Computed values

1. monoclinic KInSe2 (C2/c, No. 15): vdW-DF2 (remark: it relaxed far from the starting structure) lattice parameter a 11.920 Å, cell parameter along the b axis 11.860 Å, c 15.980 Å, lattice parameter β 100.07 degrees
2. CdCl2-type NiI2, at the r2SCAN+U+rVV10 geometry: G0W0 from r²SCAN (remark: by VASP) calculated energy band gap 2.17 eV [experiment: band gap 1.7 eV (charge-transfer gap)]
3. rock-salt YbS: r²SCAN, at 300 K with vibrations cell volume per atom 21.8 Å3/atom [experiment: volume 22.87 Å³/atom (diffraction)]
4. brucite Mg(OH)2 (P-3m1): r²SCAN+D4 highest vibrational frequency at Γ including longitudinal-transverse optical splitting 3857 cm^-1
5. monoclinic Tl2Hg3Te4 (C2/c, No. 15): r²SCANh calculated lowest direct bandgap 1.65 eV [experiment: optical gap 0.9 eV (at an unstated temperature)]
6. h-TbInO3: LDA (remark: 4f levels left out) calculated energy band gap 2.16 eV
7. rutile TiO2, geometry optimized with r2SCAN: HISS calculated lowest direct bandgap 4.10 eV [experiment: smallest direct gap 3.2 eV (rutile)]
8. monoclinic H4B2O4 (P21/c, No. 14): r²SCAN0 calculated lowest direct bandgap 7.39 eV
9. rhombohedral perovskite LaAlO3: RPBE E_f -3.07 eV atom⁻¹ [experiment: formation enthalpy -3588 kJ/mol for La2Al2O6 (298 K)]
10. wurtzite AgI: HSE06, corrected for spin-orbit coupling calculated lowest direct bandgap 2.26 eV [experiment: band gap 2.8 eV (wurtzite, 300 K)]
11. orthorhombic Fe7C3 (Pnma, No. 62): BLYP lattice parameter a 4.618 Å, cell parameter along the b axis 6.953 Å, c 11.871 Å [experiment: a = 4.537, b = 6.892, c = 11.913 Å (diffraction, on the paper's own axes)]
12. A15 Nb3Au: r²SCAN0 spin moment of niobium 0.30 μB
13. A15 Mo3Si (Pm-3n, No. 223): PBE0 elastic modulus C33 534 GPa, elastic modulus C44 132 GPa, elastic modulus C66 132 GPa [experiment: C44 130 GPa (single crystal, nanoindentation)]
14. CsCl-type TiOs: SCAN lattice parameter a 3.066 Å [experiment: a = 3.081 Å (B2)]
15. orthorhombic CsDyCdSe3 (Cmcm, No. 63), geometry optimized at the r²SCAN+rVV10 level: CAM-B3LYP (remark: 4f levels left out) calculated lowest direct bandgap 5.70 eV [experiment: band gap 2.51 eV (single crystal, (001) face)]
16. tetragonal Cu2Sb (P4/nmm, No. 129): HSE06 lattice parameter a 4.000 Å, c 6.169 Å [experiment: a = 4, c = 6.092 Å (tetragonal)]